Calculated properties

formula & space group & system & experimental value & theory & remark & result \\
\hline
BaPbF$_2$I$_2$ & No. 166 & - & - & SevenNet-0 (machine-learned potential) & - & lowest optical-branch frequency at the BZ center (negative for an imaginary mode) -110.0 1/cm \\
Mn & No. 225 & - & Mn (I-43m): density 7.5 g/cm³ & PBE & doubtful & volumetric mass density 8.497 g/cc; mean distance to the closest neighbouring atom 2.476 Å; lattice parameter a 3.502 Å; mean distance between the manganese site and the 12 closest atoms 2.476 Å \\
Li$_2$InAl & No. 225 & at the lattice parameters of Li$_2$AgAl & - & PET-MAD-S 1.6 (machine-learned potential) & without LO-TO splitting & top zone-centre optical mode 403 1/cm \\
wurtzite GaAs & - & - & GaAs (P63mc): highest zone-centre phonon 267 cm⁻¹ (nanostructure, Raman scattering at room temperature) & LDA & without LO-TO splitting & top zone-centre optical mode 275 1/cm \\
Mg$_6$Sb$_3$As & No. 166 & under an applied pressure of 3 GPa & - & HSE06@PBE & - & calculated smallest direct gap 0.823 eV \\
Ta3Nb2C5 & C2/m & -1.2% biaxial strain in the (010) plane & - & PBEsol & - & V/N 11 A^3/atom \\
Ti$_2$RuAl & No. 123 & - & - & PET-OMat-S (machine-learned potential) & - & shear modulus (VRH average) 45.69 GPa; E$_{VRH}$ 124.0 GPa; elastic tensor component C$_{11}$ 177.3 GPa; elastic tensor component C$_{12}$ 142.2 GPa; elastic tensor component C$_{13}$ 125.9 GPa; elastic tensor component C$_{33}$ 164.7 GPa \\
BaCa2Ti3O9 & Cmmm & +0.5% biaxial strain in the (100) plane & - & PET-OMat-S (machine-learned potential) & - & strain energy E$_s$ 0.634 meV/atom; mean in-plane stress (negative in compression) 1.642 GPa \\
antimonselite (Sb$_2$Se$_3$) & - & +2% (100) biaxial strain & Sb2Se3 (Pnma): a = 11.68 Å (300 K, on the paper's own axes); unstrained Sb2Se3 (orthorhombic, Pnma): density 5.81 g/cm³ (298 K) & r2SCAN+D3(BJ) & - & lattice parameter a 11.79 Å; lattice constant b 4.066 Å; unit cell dimension c 11.76 Å; volumetric mass density 5.662 g/cc; mean distance to the closest neighbouring atom 2.639 Å; minimum distance from Se to its nearest neighbors 2.595 Å \\
W$_3$MoS$_8$ & No. 187 & - & - & GFN1-xTB (tight binding) & doubtful: it relaxed to a cell whose proportions differ from the given one's by over 8% & bulk modulus B 61 GPa \\
Pd$_3$Fe & No. 59 & - & Pd3Fe (Pm-3m): formation enthalpy -63.99 kJ/mol, or -0.1658 eV/atom (high-temperature direct synthesis calorimetry) & vdW-DF & doubtful: it includes the strain energy of another functional's geometry & formation energy -0.1 eV/atom \\
SnSi$_3$CGe$_3$ & No. 8 & -2.25% biaxial strain in (001), no Poisson relaxation & - & PBE & - & mean distance to the closest neighbouring atom 2.129 Å; minimum distance from Ge to its nearest neighbors 2.355 Å; longest center-to-vertex distance in the Ge coordination polyhedron 2.634 Å \\